First-principles data

PET-MAD-S 1.6 (machine-learned potential) predicts that MnP-type IrSi (under uniaxial strain of +4.5% in the [010] direction) has an average volume per atom of 15 Å^3/atom. In experiments on unstrained IrSi (Pnma), the volume is 13.99 Å³/atom (diffraction). DFT-PBEsol predicts that Ni$_2$GaS$_4$ [Fd$\bar{3}$m, #227] has an average volume per atom of 16 Å^3/atom. WC predicts that HfZrSn2O8 [P422] (remark: doubtful: it includes the strain energy of another functional's geometry) has a ΔH$_f$ of -2.7 eV/atom. PET-OMat-S (machine-learned potential) gives ordered SnS$_{0.375}$Se$_{0.5}$Te$_{0.125}$ [P4/mmm, #123] (remark: without LO-TO splitting) a highest optical phonon frequency at Γ of 196 cm⁻¹.